HSE06 gives WNi6Zn in P4/mmm, #123 a calculated bandgap of 0.00 eV.

CAM-B3LYP+SOC gives ordered Mg0.4Cd0.4Zn0.2Se in Imm2, #44 a calculated direct gap E_g,dir of 4.681 eV.

LDA gives CuSnP2 in I-42d, #122 a softest optical mode frequency at q = 0 (negative if unstable) of 88.94 cm-1.

PET-OMat-S (machine-learned potential) gives VCr2Co6Al3 in Immm, #71 a modulus of rigidity (Hill average) of 100.2 GPa, an E_VRH of 256.5 GPa, a highest Gamma-point phonon wavenumber of the calculated cell of 380.1 cm-1, a CrCo2Al–VCo2Al mixing energy (Fm-3m endmembers as reference) of -7.782 meV/atom, a ν_H of 0.280 and a longitudinal acoustic velocity (polycrystalline average) of 6.851 km s⁻¹.

HSE06 gives La2PtGe3 in Pmm2, #25 a mean atomic volume of 23.2 Å^3/atom.

PBEsol predicts that Rh2AuZn3 in Cmmm has a softest optical mode frequency at q = 0 (negative if unstable) of 78.27 cm-1.

PBEsol gives ordered BeHg0.5Zn0.5Se2 in Cm, #8 a softest optical mode frequency at q = 0 (negative if unstable) of 27.56 cm-1.

PBEsol gives AgCuSb in F-43m a D(E) averaged from about 0.2 eV below to about 0.2 eV above E_F of 0.326 states/eV per atom, a mean Fermi speed of 10.23 10⁵ m/s, a modulus of rigidity (Hill average) of 25.26 GPa, an E_VRH of 69.40 GPa, a second-order elastic constant C11 of 121.3 GPa and a second-order elastic constant C12 of 76.61 GPa.

PBEsol+DMFT gives InMnSn in P4/nmm, #129 a largest long-lived d-shell local moment in the paramagnetic state of 3.392 μ_B and a maximum short-time (τ = 0) d-shell moment of 3.559 μ_B.

TM gives Ga3BN3P in P3m1, #156 (remark: doubtful: the cell isn't fully relaxed) a mean atomic volume of 11.6 Å^3/atom.

LDA gives ordered Rb0.5K0.5LiSe in P4mm, #99 (+3% biaxial strain in (110), no Poisson relaxation) a softest optical mode frequency at q = 0 (negative if unstable) of 72.36 cm-1, an average ε_∞ of 4.214 and a direction-averaged n(0) of 2.053.

HSE06 gives CaZn2GeSi in I-4m2, #119 an enthalpy of formation of -0.19 eV atom⁻¹.

PBEsol gives CaNbP in P4/nmm, #129 (fixed CaZrP cell) a calculated bandgap of 0.00 eV.

HSE03 gives PdTl2F6 in Fm-3m, #225 (under uniaxial strain of -0.75% in the [110] direction) a calculated direct gap E_g,dir of 2.709 eV.

WC predicts that PtAg8 in I4/mmm, #139 has a D(E) averaged from about 0.2 eV below to about 0.2 eV above E_F of 0.258 states/eV per atom.

SCAN+rVV10 predicts that Al3NP2 in P3m1, #156 has an enthalpy of formation of -0.75 eV atom⁻¹.

MACE-MPA-0 (machine-learned potential) predicts that Au5Se in P-62m, #189 has a modulus of rigidity (Hill average) of 9.13 GPa, an E_VRH of 26.68 GPa, a second-order elastic constant C11 of 126.0 GPa, a second-order elastic constant C12 of 111.7 GPa, a second-order elastic constant C13 of 110.0 GPa and a second-order elastic constant C33 of 136.9 GPa.

LAK gives Si4C3Ge in P-43m, #215 (3 GPa) a mean atomic volume of 12.7 Å^3/atom.

SevenNet-0 (machine-learned potential) gives BeTe in P42/mnm an enthalpy of formation of -0.37 eV atom⁻¹.

PBEsol predicts that magnesium carbodiimide in R-3m, #166 (remark: without LO-TO splitting) has a top zone-centre optical mode of 2152 cm-1.

MACE-MPA-0+D3(BJ) (machine-learned potential) predicts that InGa5Bi6 in P3m1, #156 has a softest optical mode frequency at q = 0 (negative if unstable) of 18.26 cm-1.

PBEsol gives MnAu4 in C2/m, #12 (remark: not the ground state) a mean atomic volume of 16.5 Å^3/atom.

r2SCAN gives Be5MgS4Te2 in P3m1, #156 a second-order elastic constant C13 of 33.41 GPa, a second-order elastic constant C33 of 169.7 GPa, a second-order elastic constant C44 of 33.71 GPa, a ν_H of 0.254, a longitudinal acoustic velocity (polycrystalline average) of 6.169 km s⁻¹ and a transverse wave speed c_T in a polycrystalline solid of 3.542 km s⁻¹.

AM05+SOC gives TiHfS4 in P-6m2 a calculated bandgap of 0.00 eV.

HSE06 gives Mg2AuAg in I-4m2, #119 a D(E) averaged from about 0.2 eV below to about 0.2 eV above E_F of 0.182 states/eV per atom and a mean Fermi speed of 12.05 10⁵ m/s.

PET-OMAD-S (machine-learned potential) gives In4Al2PBi5 in P3m1, #156 a softest optical mode frequency at q = 0 (negative if unstable) of 17.73 cm-1.

When Ba2MgWO6 (Fm-3m) is measured, the bulk modulus is 137 GPa (powder, high-pressure equation of state). r2SCAN gives double perovskite barium magnesium tungstate in Fm-3m, #225 a bulk modulus of 137 GPa.

HSE06 gives ordered Cd0.4Zn0.6S0.8Se0.2 in I-4m2, #119 (fixed Mg2Zn3S4Se cell) a calculated direct gap E_g,dir of 2.452 eV.

PBEsol+D3 gives ordered InTe0.5Se0.5 in R3m, #160 a softest optical mode frequency at q = 0 (negative if unstable) of 36.74 cm-1.

rSCAN gives ScCo3B in Pm-3m an enthalpy of formation of -0.29 eV atom⁻¹.

MACE-MPA-0 (machine-learned potential) gives AgCuZnGeTe4 in I-4, #82 a mean atomic volume of 30.0 Å^3/atom.

PBEsol predicts that LaHgPO in P4/nmm, #129 has a softest optical mode frequency at q = 0 (negative if unstable) of 33.40 cm-1.